{"formula": "Zn3BeSeS3", "sg": "R3m, rhombohedral", "xc": "OFR2", "volume [Å³/atom]": 19}
{"formula": "In3AlRu4La2B2", "sg": "I4mm, tetragonal", "xc": "OFR2", "volume [Å³/atom]": 18}
{"formula": "Po3Se", "sg": "Im-3m", "xc": "WC", "volume [Å³/atom]": 33}
{"formula": "Mg2La3In", "sg": "P4/mmm", "xc": "r2SCAN+rVV10", "volume [Å³/atom]": 31}
{"formula": "Al3Ga2As3Sb2", "sg": "I-4m2, tetragonal", "xc": "DFT (PBEsol)", "volume [Å³/atom]": 25}
{"formula": "MoW2Nb2Ta", "sg": "Amm2, orthorhombic", "xc": "r2SCAN meta-GGA", "volume [Å³/atom]": 17}
{"formula": "Zr2TaRh", "sg": "P4/mmm", "xc": "r2SCAN+rVV10", "volume [Å³/atom]": 19}
{"formula": "Pd2Nb", "sg": "Fmmm, orthorhombic", "xc": "HISS", "volume [Å³/atom]": 16}
{"formula": "AlCu2Ca", "sg": "P63/mmc, hexagonal", "xc": "PET-OMAD-S (machine-learned potential)", "volume [Å³/atom]": 19}
{"formula": "Cu3Sb", "sg": "Pm-3m, cubic", "xc": "SG4", "volume [Å³/atom]": 14}
{"formula": "BaMgCuAs2", "sg": "I-4m2", "xc": "MACE-MPA-0 (machine-learned potential)", "volume [Å³/atom]": 24}
{"formula": "In2Ba2O5", "sg": "C2/m, monoclinic", "experimental value": "In2Ba2O5 (Ima2): volume = 16.97 Å³/atom (diffraction)", "xc": "HSE06 hybrid DFT", "volume [Å³/atom]": 17}
{"formula": "Bi2Sb4Se3Te6", "sg": "Cm", "xc": "PET-MAD-S 1.6+D3(BJ) (machine-learned potential)", "volume [Å³/atom]": 31}
{"formula": "PdRa2O3", "sg": "Immm, orthorhombic", "xc": "r2SCAN meta-GGA", "volume [Å³/atom]": 19}
{"formula": "CoNbC2", "sg": "P4/mmm, tetragonal", "xc": "HSE06 hybrid DFT", "volume [Å³/atom]": 10}
{"formula": "Nb2Hf3C3N2", "sg": "I4/mmm, tetragonal", "xc": "MACE-MPA-0 (machine-learned potential)", "volume [Å³/atom]": 12}